DFT results

LDA run on intermetallic Pd2Cd5Ag in Cmmm finished: computed Eg = 0.00 eV
HSE06 run on LaIrC2 in Cmcm finished: computed Eg = 0.00 eV
r2SCAN run on LiO (dilithium peroxide) in Pnma finished: computed Eg = 2.56 eV; vs experiment: LiO (P63/mmc): optical gap 3.0 eV (powder, 295 K, UV/Vis diffuse reflectance)
HSE06 run on intermetallic Ta2WIr in Fm-3m finished: computed Eg = 0.00 eV
HISS run on YScIn in P4/nmm finished: computed Eg = 0.00 eV
HSE06 run on calcium cadmium antimonide CaCd2Sb2 in P-3m1, at 2 GPa finished: computed Eg = 0.86 eV
SCAN run on PtSnS2Te2 in P3m1, +1% biaxial strain in the (0001) plane finished: computed Eg = 0.00 eV
DD-r²SCANH run on hafnium zirconium titanium sulfide HfZrTiS6 in P3m1 finished: computed Eg = 1.21 eV